Simulation summary

Formula, Space group, Case, lab value, Method, Remark, Result
titanium (Ti), No. 191, -, "Ti (P63/mmc): band gap = 0 eV (a metal, no gap)", PBEsol, -, calculated band gap 0.0 eV
LuSc3B8, No. 191, -, -, PBEsol, -, volume 10 Å³ per atom
silver sulphide (Ag2S), No. 19, -, Ag2S (P21/c): volume = 18.93 Å³/atom (diffraction), r²SCAN, -, volume 18 Å³ per atom
Pb2Sn2S3Te, No. 8, -, -, r²SCAN, doubtful, hole mass (harmonic mean over directions) 0.143 m_e
Na2SrSnBr6, No. 146, -, -, r2SCAN+rVV10+SOC, -, volume 32 Å³ per atom
Hg4SSe3, No. 115, -, -, Stillinger-Weber (force field), -, bulk modulus 55 GPa
La2ZnIn, Pmm2, -, -, r²SCAN, -, formation energy -0.5 eV per atom
magnesium selenide (MgSe), No. 136, biaxially strained by +1.6% in the (100) plane, "unstrained MgSe (zinc blende, F-43m): band gap = 4.05 eV (300 K)", GW (G₀W₀@HSE06), -, calculated band gap 4.4 eV
Li3Nb3Fe2OsSn3, No. 44, -, -, mBEEF, -, formation energy -0.3 eV per atom
InSbS3, No. 36, -, -, r2SCAN+D3(BJ)-ATM, -, volume 24 Å³ per atom
CsKRb2Te2, P-3m1, -, -, LDA, -, formation energy -1.0 eV per atom
hexagonal-diamond germanium, -, "+2.4% biaxial strain in (11-20), no Poisson relaxation", "unstrained Ge (4-layer polytype, P63/mmc): highest zone-centre phonon = 299 cm⁻¹ (powder, Raman)", GFN1-xTB (tight binding), without LO-TO splitting, highest zone-center phonon 218 cm⁻¹
Ga2AlPAs2, I-4m2, +1.6% biaxial strain in the (001) plane, -, PBEsol, -, calculated band gap 1.1 eV
AgCoS2, No. 12, -, -, PBEsol, doubtful: it relaxed to a cell whose proportions differ from the given one's by over 8%, bulk modulus 109 GPa
cubic boron arsenide, -, -2% uniaxial deformation along [001], "unstrained BAs (F-43m): refractive index = 3.29 (at 657 nm, Fabry-Perot interference)", G0W0+BSE, -, refractive index at 589 nm with excitons 3.355
In3BN4, No. 215, external pressure of 9 GPa, -, r²SCAN, -, volume 12 Å³ per atom
MgCuF4, No. 14, at the lattice parameters of MgAgF4, -, PBEsol, -, lowest optical phonon at the zone centre (negative if imaginary) 96.44 cm⁻¹
Ce2O2Te, P-3m1, -, -, HSE06, -, magnetic moment 0.4 μB per atom
CdGaAsS, No. 160, -, -, LDA, -, hole mass (harmonic mean over directions) 0.100 m_e; shear modulus (Hill average) 31.16 GPa; Young's modulus (Hill average) 81.74 GPa; elastic constant C11 119.3 GPa; elastic constant C12 49.13 GPa
AuAg3, No. 139, "-3% biaxial strain in (001), no Poisson relaxation", -, HSE06, without LO-TO splitting, highest zone-center phonon 177 cm⁻¹
Os2AlInO8, No. 2, -, -, PBEsol, -, mean distance from In to its 6 nearest neighbours 2.143 Å
Sr2HgO2Cl2, No. 12, biaxially strained by -1% in the (001) plane, -, TASK, -, calculated band gap 4.9 eV
CsRbK2Zn2O4, Amm2, -, -, HSE06, -, calculated band gap 3.2 eV
HfZr2MoN4, No. 47, -, -, r²SCAN, -, density of states within about 0.2 eV of the Fermi level 0.354 states/eV per atom
methane (CH4), No. 15, external pressure of 8 GPa, -, PBEsol+D3(BJ), -, calculated band gap 7.6 eV
Cu2SiS3, No. 36, biaxially strained by +0.75% in the (010) plane, unstrained Cu2SiS3 (Cc): band gap = 2.56 eV (powder), HSE06, -, calculated band gap 2.4 eV
MgHf3N, No. 221, -, -, PBEsol, -, "Drude plasma energy (mean over directions) 4.097 eV; resistivity times mean free path, ρλ (mean over directions) 13.60 10⁻¹⁶ Ω m²; Poisson's ratio (Hill average) 0.282; longitudinal speed of sound in a polycrystal 4.726 km/s; transverse speed of sound in a polycrystal 2.603 km/s; elastic Debye temperature 333.8 K"
magnesium sulfate (MgSO4), No. 63, -, bulk modulus = 64.11 GPa (neutron powder diffraction to 6.4 GPa at room temperature), r²SCAN, -, bulk modulus 80 GPa
Ruddlesden-Popper Ba2ZrO4, No. 139, biaxially strained by -3% in the (001) plane, -, r²SCAN, -, "energy relative to the unstrained cell 25.26 meV/atom; mean in-plane stress, positive in tension -8.494 GPa"
W2CrSe4Te2, P3m1, -, -, LDA+U, not the ground state; doubtful, hole mass (harmonic mean over directions) 1.602 m_e
PdCu4Sb, No. 216, external pressure of 12 GPa, -, HSE06, -, volume 13 Å³ per atom
Ta3Nb4, No. 139, biaxially strained by -1.5% in the (110) plane, -, PBEsol, -, calculated band gap 0.0 eV